Simulation summary

## HfSiSe [P4/nmm]
PBE results
lattice parameter a: 3.551 Å
c: 9.151 Å
lab value: a = 3.63, c = 8.32 Å (tetragonal)

## copper silver sulfide (AgCuS) [Cmcm]
PBE results
lattice parameter a: 3.973 Å
b-axis length: 6.839 Å
c: 8.470 Å
lab value: a = 4.06, b = 6.66, c = 7.99 Å (diffraction, on the paper's own axes)

## Bi₂Te₂Se [R-3m]
PBE+D3(BJ) results
lattice parameter a: 4.298 Å
c: 29.74 Å
density: 7.874 g/cm³
mean NN distance: 3.058 Å
average spacing between adjacent layers: 9.915 Å
lab value: a = 4.298 Å (tetradymite type), density 7.5 g/cm³ (kawazulite)

## MoWS₃Te [P3m1], substitutional antimony impurity at the tungsten site, biaxially strained by -1.5% in the ordered crystal's own (0001) plane, 1 out of 4
PBE+D3(BJ) results
lattice parameter a: 3.186 Å
c: 12.78 Å
doped-site bond distance d_avg, averaged over the 6 nearest neighbours: 2.780 Å
relative variation of the volume per atom: 1.990 %

## CdIn3 [P63/mmc]
PBE results
lattice parameter a: 6.702 Å
c: 5.415 Å
density: 7.203 g/cm³
mean NN distance: 3.320 Å
shortest interatomic distance d_min: 3.320 Å

## Li4Cl3Br [Cmmm]
PBE results
lattice parameter a: 7.412 Å
b-axis length: 10.47 Å
c: 3.708 Å

## Ba₆SiGeI₄ [Fdd2]
PBE results
lattice parameter a: 10.22 Å
b-axis length: 14.26 Å
c: 29.88 Å
density: 4.371 g/cm³
mean NN distance: 3.391 Å
shortest interatomic distance d_min: 3.269 Å

## scheelite-type ZnCaF₄
PBE results
lattice parameter a: 5.339 Å
c: 11.21 Å
lab value: a = 5.279, c = 11.021 Å (scheelite)

## ZrTa4C5 [I4/m], Ge substituting for C (next to 4 Ta and 2 Zr), 1 in 15
PBEsol results
lattice parameter a: 7.176 Å
c: 4.532 Å
doped-site bond distance d_avg, averaged over the 6 nearest neighbours: 2.444 Å
relative variation of the volume per atom: 3.643 %

## magnesium cadmium zinc selenide Mg₃Cd₂ZnSe₆ [Cm], substitutional phosphorus impurity at the selenium site (site 5 of 6), 5.56% P doping
PBEsol results
lattice parameter a: 15.39 Å
b-axis length: 4.207 Å
c: 10.03 Å
doped-site bond distance d_avg, averaged over the 4 nearest neighbours: 2.496 Å
relative variation of the volume per atom: -0.463 %

## titanium aluminum silicide Ti₄AlSi₃ [I4/mmm]
PBEsol results
lattice parameter a: 5.446 Å
c: 7.732 Å

## barium hafnium titanium oxide Ba₃HfTi₂O₉ [Pmm2]
PBE results
lattice parameter a: 4.090 Å
b-axis length: 12.13 Å
c: 4.198 Å

## GeSi₅C₅Sn [P3m1], substitutional aluminum impurity at the silicon site (site 1 of 5), 1 of 20 replaced
PBE results
lattice parameter a: 3.266 Å
c: 16.80 Å
doped-site bond distance d_avg, averaged over the 4 nearest neighbours: 2.030 Å
relative variation of the volume per atom: 0.692 %

## TiMg₂GeO₆ [R3]
PBEsol results
lattice parameter a: 5.018 Å
c: 13.78 Å

## rutile-type silicon(IV) oxide
PBEsol results
lattice parameter a: 4.210 Å
c: 2.693 Å
density: 4.181 g/cm³
mean NN distance: 1.774 Å
shortest interatomic distance d_min: 1.774 Å
lab value: a = 4.179, c = 2.665 Å (stishovite, 298 K, X-ray diffraction), density 4.29 g/cm³ (stishovite, quenched, zero pressure)

## MoTaCN [R3m], substitutional germanium impurity at the carbon site, 1 of 7 replaced
PBEsol results
lattice parameter a: 3.156 Å
c: 15.46 Å
doped-site bond distance d_avg, averaged over the 6 nearest neighbours: 2.505 Å
relative variation of the volume per atom: 4.369 %

## SnSiC2 [P3m1], Bi substituting for Sn (site 1 of 3), 1 in 9
PBEsol results
lattice parameter a: 3.330 Å
c: 16.51 Å
doped-site bond distance d_avg, averaged over the 4 nearest neighbours: 2.224 Å
relative variation of the volume per atom: 1.031 %

## Al₄GaAsSb₄ [P1]
r2SCAN results
lattice parameter a: 4.292 Å
b-axis length: 6.066 Å
c: 11.36 Å

## titanium(IV) oxide(B) [C2/m]
PBE results
lattice parameter a: 12.29 Å
b-axis length: 3.763 Å
c: 6.627 Å
density: 3.620 g/cm³
mean NN distance: 1.866 Å
β (conventional cell): 107.0 deg
lab value: a = 12.179, b = 3.741, c = 6.525 Å (powder, diffraction, on the paper's own axes), density 3.73 g/cm³ (TiO2(B), monoclinic)

## hafnium molybdenum nitride HfMoN₂ [P-6m2]
PBEsol results
lattice parameter a: 2.975 Å
c: 5.498 Å
density: 11.92 g/cm³
mean NN distance: 2.180 Å
shortest interatomic distance d_min: 2.159 Å

## MgZnO2 [Cm]
r2SCAN results
lattice parameter a: 10.68 Å
b-axis length: 3.233 Å
c: 9.076 Å
β (conventional cell): 115.1 deg

## yttrium indium aluminum nitride YIn₂AlN₄ [Pmm2]
PBE results
lattice parameter a: 3.267 Å
b-axis length: 4.684 Å
c: 6.538 Å
density: 6.664 g/cm³
mean NN distance: 2.239 Å
average distance d_avg from Y to the 6 nearest atoms: 2.343 Å

## InSb, (100) film, about 12 Å thick
rVV10 results
lattice parameter a: 3.170 Å
b-axis length: 5.805 Å
mean NN distance: 3.057 Å
geometric thickness (center to center of the outermost atoms): 10.23 Å

## dipotassium hexafluoronickelate (K₂NiF₆) [Fm-3m]
PBEsol results
lattice parameter a: 8.063 Å
density: 3.179 g/cm³
mean NN distance: 2.026 Å
average distance d_avg from K to the 12 nearest atoms: 2.860 Å
lab value: a = 8.11 Å (cubic)